Calculated properties

optB88-vdW predicts that the neutral Sn vacancy (V_Sn) (site 3 of 3) in Sn3Ge7Si6 (Cm) (32-atom cell, chemical potentials of the pure elements) (remark: doubtful: it includes the strain energy of another functional's geometry) has an E_f of 0.65 eV. r²SCAN gives Rh substituting for V in B2 VRu (Pm-3m) (1 in 16) a near-Fermi-level density of states (DOS, window half-width ≈ 0.4 eV) of 1.136 states/eV per atom. r²SCAN gives Si substituting for In (site 2 of 4) in In4GaAlSb6 (C2) (1 in 12) a near-Fermi-level density of states (DOS, window half-width ≈ 0.4 eV) of 0.386 states/eV per atom. r2SCAN+D3(BJ)-ATM gives the neutral In vacancy (V_In) (site 2 of 3) in In3PAs2 (P2_1) (24-atom cell, chemical potentials of the pure elements) an E_f of 4.29 eV. r2SCAN+D3(BJ) predicts that a Tl dopant on a Si site (Tl_Si) (site 1 of 2) in B3Si (Imma) (1/16 substitution) (remark: doubtful: the cell isn't fully relaxed) has a calculated largest gap near EF of 0.434 eV and a calculated HOMO-LUMO energy gap ΔEHL of 0.297 eV. As measured, undoped B3Si (Imma) has a band gap of 2.0 eV (diffuse reflectance). HISS predicts that a (1 1 0) slab of silver chloride AgCl (P4_2/mnm) (film 7.5 angstroms in thickness) (remark: doubtful: the cells may differ in a second way, such as a distortion that only some of them made, so their differences needn't come from the stated change) has a calculated VBM–CBM gap of 4.01 eV. As measured, bulk AgCl (rock-salt, Fm-3m) has a band gap of 3.2 eV (300 K, indirect). r²SCAN gives a (0 1 0) slab of Sr2Pt2InSn3 intermetallic (Cm) (film 8.9 angstroms in thickness) a workfunction of 3.81 eV. r²SCAN predicts that MgSn4Te5 (R-3m) has an E_form of -0.39 eV atom⁻¹. PBEsol gives a neutral H interstitial (H_i) in strontium ruthenium rhodium oxide Sr2RuRhO6 (R-3) (supercell of 30 atoms) (remark: doubtful: the moment doesn't fit the electron count, so bands are partly filled on this k-mesh) a near-Fermi-level density of states (DOS, window half-width ≈ 0.4 eV) of 0.419 states/eV per atom, an electron spin polarization in an energy window around EF of -14.09 %, a net spin magnetisation per cell of 7.231 μ_B and a largest single-site spin moment (m_max) of 1.312 μ_B. PBEsol gives Nb2Ru6B (Fm-3m) a near-Fermi-level density of states (DOS, window half-width ≈ 0.2 eV) of 0.696 states/eV per atom, a Voigt–Reuss–Hill shear modulus of 149.7 GPa, a polycrystalline Young's modulus (Hill) of 384.6 GPa, a single-crystal elastic constant C11 of 457.9 GPa, a single-crystal elastic constant C12 of 217.2 GPa and a single-crystal elastic constant C44 of 173.3 GPa. HSE06 gives the Ag4SbSe4 (1 1 0) surface (C2/m) (film 7.4 angstroms in thickness) (remark: doubtful: the gap is so narrow that the bands may be crossed or inverted) a calculated VBM–CBM gap of 0.11 eV. r²SCAN predicts that a (1 1 0) slab of Nb4VIr5 intermetallic (P4/mmm) (film 6.0 angstroms in thickness) has a near-Fermi-level density of states (DOS, window half-width ≈ 0.2 eV) of 0.925 states/eV per atom. LDA gives a Bi dopant on a Pd site (Bi_Pd) (site 1 of 2) in palladium nickel selenide Pd3NiSe4 (P4_2/m) (1/12 substitution) (remark: doubtful: it includes the strain energy of another functional's geometry) a substitutional energy of 0.68 eV. HSE06 gives a P dopant on a S site (P_S) in Sc4NS (C2/m) (1/6 substitution) a substitutional energy of 0.82 eV. SevenNet-l3i5 (machine-learned potential) predicts that Mn2Fe2Co intermetallic (R3m) has a bulk modulus of 303 GPa. LDA gives a (001) film of Ca2PtAs2 (about 10 Å thick (on the ordered crystal's own axes)) a calculated VBM–CBM gap of 0.00 eV. r²SCAN predicts that a (1 1 0) slab of Pd2Cu intermetallic (I4/mmm) (film 9.6 angstroms in thickness) has a workfunction of 5.01 eV. HSE06 gives a Ru dopant on a P site (Ru_P) in Ag3PSe4 (Pmn2_1) (1/4 substitution) a calculated HOMO-LUMO energy gap ΔEHL of 0.723 eV, a net spin magnetisation per cell of 1 μ_B and a largest single-site spin moment (m_max) of 0.478 μ_B. r²SCAN predicts that Pb6Te3Se2S (Pmm2) (remark: doubtful) has a conduction-band effective mass of 0.18 m_0. r2SCAN+D3(BJ)-ATM gives the (110) surface of La3InGe (Fmmm) (11.6 Å film) a workfunction of 3.00 eV. CAM-B3LYP predicts that MgAgInSeS2 (Cm) has a calculated VBM–CBM gap of 4.34 eV. r²SCAN predicts that a neutral Nb antisite on the Zr site (Nb_Zr) in ZrNbMo intermetallic (Imma) (36-atom cell, chemical potentials of the pure elements) has an E_f of 0.35 eV. HSE03 gives a (1 1 0) slab of gold germanide Au8Ge (I4/mmm) (film 12.3 angstroms in thickness) a workfunction of 4.85 eV. PBEsol predicts that a (11-20) slab of hafnium zirconium titanium nitride Hf2ZrTiN4 (R-3m) (film 6.3 angstroms in thickness) has a workfunction of 3.25 eV.